DFT results

We ran PET-OMAD-S (machine-learned potential) on GeSi5 (P3m1) and found that its volume is 20.4 Å³/atom. When Fe5Ni (Cmmm) is calculated with PW91, the net magnetic moment is 2.27 μB/atom. We ran SCAN on In2GaAlSe6 (R3) (remark: doubtful: it includes the strain energy of another functional's geometry) and found that its formation energy is -0.60 eV/atom. When fcc silver is calculated with DFT (LDA), the density of states within about 0.2 eV of the Fermi level is 0.256 states/eV per atom, the mean Fermi velocity is 14.47 10⁵ m/s, the shear modulus (Hill average) is 38.43 GPa, the Young's modulus (Hill average) is 105.3 GPa, the elastic constant C11 is 161.7 GPa and the elastic constant C12 is 121.0 GPa. As measured, Ag (Fm-3m) has a shear modulus of 30.3 GPa (293 K, isotropic aggregate), a Young's modulus of 75.8 GPa (298 K), a C11 of 120 GPa (fcc, single crystal, 298 K) and a C12 of 93.67 GPa (single crystal, 293 K, adiabatic). When Li2SrGa2 (I4/mmm) is calculated with DFT-PBE, the elastic constant C33 is 59.13 GPa and the elastic constant C44 is 11.86 GPa. We ran DFT (LDA) on InAlS3 (Cm) (-3% [010] uniaxial strain, lateral dimensions fixed) and found that its mean electron effective mass is 0.37 m_e. When hcp cadmium is calculated with DFT-PBEsol, the volume is 21.1 Å³/atom. Measurements on Cd (P63/mmc) find a volume of 21.59 Å³/atom (diffraction). When ordered SnZr0.5Ti0.5O3 (Pmm2) (+2% [001] uniaxial strain) is calculated with optB88-vdW (remark: doubtful), the mean electron effective mass is 1.41 m_e.